Computed values

- rhombohedral Sn2CuAu in R3: PET-OMat-S (machine-learned potential) average volume per atom 21.7 Å³/atom
- Co in Fm-3m: DFT (r2SCAN) average volume per atom 10.8 Å³/atom [expt.: volume 11.13 Å³/atom (291 K, diffraction)]
- InBi in P4/nmm, +1% biaxial strain in the (001) plane: PET-OMAD-S (machine-learned potential) average volume per atom 29.2 Å³/atom [expt.: unstrained InBi (P4/nmm): volume 29.88 Å³/atom (diffraction)]
- hexagonal LiIO3 in P6_3, under uniaxial strain of +3% in the [0001] direction: DFT (PBEsol) average volume per atom 13.1 Å³/atom [expt.: unstrained LiIO3 (P63): volume 13.44 Å³/atom (diffraction)]
- rhombohedral Cr2Se3 in R-3, under uniaxial strain of +2.25% in the [0001] direction: DFT (PBEsol) average volume per atom 18.6 Å³/atom [expt.: unstrained Cr2Se3 (R-3): volume 19.49 Å³/atom (diffraction)]
- Pb3Sn3S5Se in Cm, -1.5% biaxial strain in the (001) plane: DFT (LDA) average volume per atom 23.9 Å³/atom
- tetragonal TiPbO3 in P4mm, biaxial ε∥ = +3.6%, (001) plane: DFT (r2SCAN) average volume per atom 12.8 Å³/atom [expt.: unstrained TiPbO3 (P4mm): volume 12.62 Å³/atom (298 K, diffraction)]
- monoclinic AlGa4InN6 in Cm: DFT (PBE) average volume per atom 12.5 Å³/atom
- rhombohedral CoRu3 in R-3m: PET-OMat-S (machine-learned potential) average volume per atom 13.2 Å³/atom
- orthorhombic NbTaN2 in Imm2, biaxial ε∥ = +1.5%, (001) plane: DFT (LDA) average volume per atom 10.7 Å³/atom
- B2 CsF: DFT (PBE) average volume per atom 23.8 Å³/atom [expt.: CsF (Fm-3m): volume 27.11 Å³/atom (diffraction)]
- InGa5As5Sb in P3m1: GFN1-xTB (tight binding) average volume per atom 25.0 Å³/atom
- monoclinic TiHfGeSi3 in C2, biaxial ε∥ = +1.2%, (001) plane: DFT (PBE) average volume per atom 16.0 Å³/atom
- tetragonal Al4NbTa3 in I4/mmm: DFT (PBE) average volume per atom 16.8 Å³/atom
- tetragonal InScYN3 in I4mm: SCAN average volume per atom 13.0 Å³/atom
- orthorhombic Nb4Ta2AsP5 in Imm2, biaxial ε∥ = +1.5%, (001) plane: DFT (PBEsol) average volume per atom 16.0 Å³/atom
- orthorhombic AlLiO2 in Pna2_1: DFT (r2SCAN) average volume per atom 10.0 Å³/atom [expt.: AlLiO2 (P41212): volume 10.43 Å³/atom (345 K, diffraction)]
- rhombohedral GeSi4C5 in R3m, at 5 gigapascals: GFN1-xTB (tight binding) average volume per atom 11.4 Å³/atom
- monoclinic Pt4SiGe3 in Pm: DFT (PBEsol) average volume per atom 15.9 Å³/atom
- β-LiAl in Fd-3m, -0.75% biaxial strain in the (001) plane: SevenNet-l3i5 (machine-learned potential) average volume per atom 15.9 Å³/atom
- Sn3Ge3Si4 in Imm2, +0.75% uniaxial strain along [010]: GFN1-xTB (tight binding) average volume per atom 25.6 Å³/atom
- monoclinic AlZnEuP2 in P2_1/m, under uniaxial strain of +2.25% in the [010] direction: DFT (PBE) average volume per atom 20.0 Å³/atom
- wurtzite InP in P63mc, +1% biaxial strain in the (0001) plane: GFN1-xTB (tight binding) average volume per atom 27.1 Å³/atom [expt.: unstrained InP (F-43m): volume 25.03 Å³/atom (diffraction)]
- Cd2HgZn3Te6 in P3m1, P3m1 order with 40% unlike pairs: Stillinger-Weber (force field) average volume per atom 31.0 Å³/atom
- wurtzite MgS in P6_3mc: DFT (r2SCAN) average volume per atom 22.6 Å³/atom [expt.: MgS (Fm-3m): volume 17.61 Å³/atom (diffraction)]
- orthorhombic VGaHg4O8 in F222: PBE+D3(BJ) average volume per atom 15.1 Å³/atom
- rhombohedral ScCuF4 in R-3m: SevenNet-0 (machine-learned potential) average volume per atom 12.5 Å³/atom
- trigonal Ga2InAlO6 in P-3m1, biaxial ε∥ = -1.5%, (10-10) plane: MACE-MPA-0 (machine-learned potential) average volume per atom 10.9 Å³/atom
- cubic Zr4Mn3CaO12 in Im-3: PBE+U average volume per atom 12.7 Å³/atom
- orthorhombic CuAs2 in Pnnm: DFT (LDA) average volume per atom 17.4 Å³/atom
- orthorhombic TiHfS4 in Cmmm, biaxial ε∥ = +3%, (001) plane: DFT (PBE) average volume per atom 22.2 Å³/atom
- NaO in P-62m: LAK average volume per atom 12.0 Å³/atom [expt.: volume 12.48 Å³/atom (diffraction)]